First-principles data

Compound  Space group  System  observed  Functional  Remark  Result
orthorhombic ZnSn2O5  Cmcm  -  -  rigid-ion Morse (force field)  -  average volume per atom 13 Å³/atom
cubic silicon(IV) fluoride  I-43m  at 2 GPa  SiF4 (I-43m) at ambient pressure: a = 5.41 Å (128 K)  r2SCAN+D3(BJ)  doubtful  a 5.083 Å; relative volume variation -11.40 %
hexagonal WVTe4  P-6m2  -  -  rVV10  -  elastic stiffness constant C44 14.06 GPa; maximum local spin moment 1.016 Bohr magnetons; polycrystalline Poisson's ratio ν (Hill average) 0.239
tetragonal BaMnSb  P4/nmm  -  -  DFT-HSE06  not the ground state; without LO-TO splitting  ω_max(Γ) 160 cm-1
tetragonal ZrTiSi  I4/mmm  -  -  HSE03  -  DOS within ~0.2 eV of EF 0.802 states/eV per atom
In3PO7  R3m  -  -  DFT-r2SCAN  -  wavenumber of the lowest-lying optical phonon at the Brillouin zone centre (negative if imaginary) 18.55 cm-1
orthorhombic BaZnLa2O5  Immm  -  -  r2SCAN+D3(BJ)-ATM  -  formation energy from the elements -3.1 eV per atom
rhombohedral CaZnAsH  R-3m  in the CaZnPH lattice  -  DFT-PBEsol  -  average distance from each atom to its closest neighbor 2.104 Å; average of the 3 shortest interatomic distances from the As site 2.415 Å
tetragonal Hf3SnO8  I-42m  -  -  DFT-PBEsol  -  wavenumber of the lowest-lying optical phonon at the Brillouin zone centre (negative if imaginary) 54.25 cm-1
trigonal RbLiGeF6  P312  strained +1.2% in shear between [0001] and [1-100]  -  DD-RSH-CAM  -  theoretical bandgap energy 14.0 eV
monoclinic Zr4V3CrGe4  C2/m  -  -  DFT-PBEsol  -  DOS within ~0.4 eV of EF 0.529 states/eV per atom; shear modulus (VRH average) 84.03 GPa; Young's modulus (Voigt–Reuss–Hill average) 215.1 GPa; max. Γ phonon freq. (computed cell) 311.0 cm-1; polycrystalline Poisson's ratio ν (Hill average) 0.280; longitudinal sound velocity vl (polycrystalline) 6.133 km/s
CaTaO3  P4/mbm  -  -  MACE-MPA-0 (machine-learned potential)  -  formation energy from the elements -3.0 eV per atom
tetragonal SnSi4C5  I-4m2  -  -  DFT-PBEsol  -  shear modulus (VRH average) 154.4 GPa; Young's modulus (Voigt–Reuss–Hill average) 369.1 GPa; elastic stiffness constant C11 446.7 GPa; elastic stiffness constant C12 30.78 GPa; elastic stiffness constant C13 130.4 GPa
titanium(IV) oxide-II  -  strained +5.4% in shear between [001] and [100]  unstrained TiO2 (anatase, I41/amd): smallest direct gap = 3.98 eV (experiment quoted from earlier work)  HISS  -  theoretical Eg^dir 4.985 eV
ZrCu5  F-43m  -  -  WC  doubtful: it includes the strain energy of another functional's geometry  formation energy from the elements -0.1 eV per atom
rhombohedral CoNi3  R-3m  under biaxial strain of +2.4% in the (0001) plane  unstrained CoNi3 (alloy, Fm-3m): ordered moment = 1.9 μB (for Co, neutron diffuse scattering)  DFT-r2SCAN  -  DOS within ~0.2 eV of EF 1.155 states/eV per atom; mean Fermi velocity ⟨vF⟩ 3.203 10⁵ m/s; spin polarization near the Fermi level -75.62 %; maximum local spin moment 1.976 Bohr magnetons; total energy per atom referenced to zero strain 17.70 meV atom⁻¹; avg. in-plane stress (+ = tension) 10.18 GPa